Calculated properties

formula & space group & system & lab value & method & remark & result \\
\hline
NaCrSe2 & C2/m & - & NaCrSe2 (R-3m): saturation moment per atom = 0.75 μB (single crystal, in a saturating field, 2 K, SQUID magnetometry) & LDA & not the ground state & net magnetic moment 0.00 μB per atom \\
Bi4SeTe5 & Cm & pressurized to 4 GPa & - & vdW-DF2 & - & density of states within about 0.2 eV of the Fermi level 0.110 states/eV per atom \\
MgCd3S2Se2 & Cm & -2% equibiaxial strain in (001) & - & WC & - & calculated smallest direct gap 0.930 eV \\
Laves phase RbBi2 & - & - & - & revPBE+D3(BJ) & doubtful: it includes the strain energy of another functional's geometry & formation energy -0.27 eV per atom \\
δ′-Ti2N & - & (100) biaxial strain, ε_∥ = -1.5%, ε_⊥ = 0 & - & PET-OMat-S (machine-learned potential) & - & energy relative to the unstrained cell 7.776 meV/atom; mean in-plane stress, positive in tension -6.701 GPa \\
SnSc2Te4 & I-4m2 & - & - & r²SCAN & - & mean electron effective mass 0.49 electron masses \\
SnGeS2 & Pm & - & - & LDA & without LO-TO splitting & highest zone-center phonon frequency 274 cm⁻¹ \\
Mg2PCl & R3m & - & - & MACE-MPA-0 (machine-learned potential) & - & lowest optical phonon at the zone centre (negative if imaginary) 53.87 cm⁻¹ \\
AuBiPI & R3m & - & - & HSE06 & - & calculated band gap 0.00 eV \\
SrNbO3 & Imma & - & - & PBE & - & formation energy -2.87 eV per atom \\
CaCr3O7 & Pmmn & - & - & r²SCAN & - & net magnetic moment 0.55 μB per atom \\
TiWS3Se & P3m1 & (0001) biaxial strain, ε_∥ = +1.5%, ε_⊥ = 0 & - & LDA & - & calculated band gap 0.00 eV \\
CoCu4O5 & P3m1 & - & - & PET-OMat-S (machine-learned potential) & without LO-TO splitting & highest zone-center phonon frequency 458 cm⁻¹ \\
scheelite-type NaO4I & - & - & - & optB88-vdW & - & calculated band gap 1.36 eV \\
Sr3Ru2NiO9 & Cmcm & - & - & PBE+U & - & net magnetic moment 0.40 μB per atom \\
W3Se5S & - & sheet & - & PBE & doubtful & electron affinity 3.49 eV \\
In2GaSe3 & - & isolated sheet & - & WC & - & hole mass (harmonic mean over directions) 3.012 m_e \\
GeO2 & P6222 & pressurized to 6 GPa & GeO2 (rutile, P42/mnm) at ambient pressure: band gap = 4.68 eV & GW (G₀W₀@PBE) & - & calculated band gap 6.62 eV \\
Ge & - & sheet & - & r²SCAN & - & density of states within about 0.2 eV of the Fermi level 0.102 states/eV per atom \\
Ca2AuAs & Fm-3m & +1.5% equibiaxial strain in (110) & - & PBE & - & energy relative to the unstrained cell 3.147 meV/atom; mean in-plane stress, positive in tension 1.362 GPa \\
Li2TaNbO6 & C2 & - & - & AM05 & - & mean electron effective mass 1.50 electron masses \\
MgZnSnO4 & Imma & - & - & LDA & doubtful & hole mass (harmonic mean over directions) 2.208 m_e \\
SnPb3Te4 & Pm-3m & - & - & r²SCAN & - & shear modulus (Hill average) 26.94 GPa; Young's modulus (Hill average) 66.89 GPa; elastic constant C11 117.2 GPa; elastic constant C12 6.05 GPa; elastic constant C44 15.82 GPa \\
GeSi2C2Sn & P3m1 & - & - & r²SCAN & doubtful: it includes the strain energy of another functional's geometry & formation energy 0.37 eV per atom \\